Formula & Space group & Functional & Remark & Result & measured \\
\hline
NpO3 & C2/m, monoclinic & DFT (r2SCAN) & - & largest atom-resolved magnetic moment 0.92 Bohr magnetons; magnetization 0.00 T; min(E_non-FM) − EFM -13 meV per magnetic atom & - \\
UFe2Ge2 & I4/mmm & DFT (r2SCAN) & - & largest atom-resolved magnetic moment 2.78 Bohr magnetons; magnetization 0.34 T; magnitude of the spin polarisation of the Fermi-level density of states 44 %; min(E_non-FM) − EFM -29 meV per magnetic atom & - \\
UPoO & P4/nmm, tetragonal & DFT (r2SCAN) & the magnetic order is undecided & largest atom-resolved magnetic moment 1.77 Bohr magnetons; magnetization 0.32 T; magnitude of the spin polarisation of the Fermi-level density of states 70 %; min(E_non-FM) − EFM 0.0 meV per magnetic atom & - \\
Pd4Eu2As3 & I-4m2, tetragonal & DFT (r2SCAN) & the magnetic order is undecided & largest atom-resolved magnetic moment 6.75 Bohr magnetons; magnetization 0.87 T; magnitude of the spin polarisation of the Fermi-level density of states 51 %; min(E_non-FM) − EFM 1 meV per magnetic atom & - \\
Zn4Ni3Co2 & P2/m, monoclinic & DFT (r2SCAN) & - & largest atom-resolved magnetic moment 2.04 Bohr magnetons; magnetization 0.00 T; magnitude of the spin polarisation of the Fermi-level density of states 0.0 %; min(E_non-FM) − EFM -7 meV per magnetic atom & - \\
Ni3Ca & R-3m, rhombohedral & DFT (r2SCAN) & - & largest atom-resolved magnetic moment 0.51 Bohr magnetons; magnetization 0.22 T; magnitude of the spin polarisation of the Fermi-level density of states 53 % & - \\
AuCeSb & P63/mmc, hexagonal & r2SCAN+rVV10 & - & largest atom-resolved magnetic moment 1.24 Bohr magnetons; magnetization 0.24 T; magnitude of the spin polarisation of the Fermi-level density of states 22 %; min(E_non-FM) − EFM 16 meV per magnetic atom & - \\
Co2PrP2 & I4/mmm, tetragonal & DFT (r2SCAN) & 4f moments left out & largest atom-resolved magnetic moment 0.84 Bohr magnetons; magnetization 0.26 T; magnitude of the spin polarisation of the Fermi-level density of states 10 %; min(E_non-FM) − EFM 6 meV per magnetic atom & ordered moment 3.08 μB (for Pr, 1.6 K, neutron powder diffraction) \\
Heusler SnZrCo2 & Fm-3m, cubic & DFT-PBE & - & largest atom-resolved magnetic moment 1.10 Bohr magnetons; magnetization 0.37 T; magnitude of the spin polarisation of the Fermi-level density of states 100 %; min(E_non-FM) − EFM 81 meV per magnetic atom & saturation moment per atom 0.45 μB (polycrystal, SQUID magnetometry) \\
CuPt7NiV & Pm, monoclinic & DFT (r2SCAN) & - & largest atom-resolved magnetic moment 1.62 Bohr magnetons; magnetization 0.00 T; magnitude of the spin polarisation of the Fermi-level density of states 0.0 %; min(E_non-FM) − EFM -55 meV per magnetic atom & - \\
Heusler AlVCo2 & - & DFT (r2SCAN) & - & largest atom-resolved magnetic moment 1.12 Bohr magnetons; magnetization 0.50 T; magnitude of the spin polarisation of the Fermi-level density of states 100 %; min(E_non-FM) − EFM 106 meV per magnetic atom & ordered moment 0.92 μB (for Co), saturation moment per atom 0.4875 μB \\
TiEuN2 & Pmmn, orthorhombic & DFT (r2SCAN) & - & largest atom-resolved magnetic moment 6.58 Bohr magnetons; magnetization 1.46 T; magnitude of the spin polarisation of the Fermi-level density of states 81 %; min(E_non-FM) − EFM 6 meV per magnetic atom & - \\
PbCo2P2 & I4/mmm, tetragonal & DFT (r2SCAN) & the magnetic order is undecided & largest atom-resolved magnetic moment 0.51 Bohr magnetons; magnetization 0.00 T; magnitude of the spin polarisation of the Fermi-level density of states 0.0 %; min(E_non-FM) − EFM -3.7 meV per magnetic atom & - \\
BeAcGe & P63/mmc, hexagonal & r2SCAN+rVV10 & - & largest atom-resolved magnetic moment 0.15 Bohr magnetons; magnetization 0.11 T; magnitude of the spin polarisation of the Fermi-level density of states 26 %; min(E_non-FM) − EFM 24 meV per magnetic atom & - \\
Ba3NiPd & R3m & r2SCAN+rVV10 & - & largest atom-resolved magnetic moment 0.31 Bohr magnetons; magnetization 0.03 T; magnitude of the spin polarisation of the Fermi-level density of states 33 %; min(E_non-FM) − EFM 8.1 meV per magnetic atom & - \\
IrUSi3 & I4mm, tetragonal & DFT (r2SCAN) & - & largest atom-resolved magnetic moment 2.37 Bohr magnetons; magnetization 0.00 T; magnitude of the spin polarisation of the Fermi-level density of states 0.0 %; min(E_non-FM) − EFM -6 meV per magnetic atom & saturation moment per atom 0.132 μB (single crystal, in a saturating field, along c, 2 K, magnetisation) \\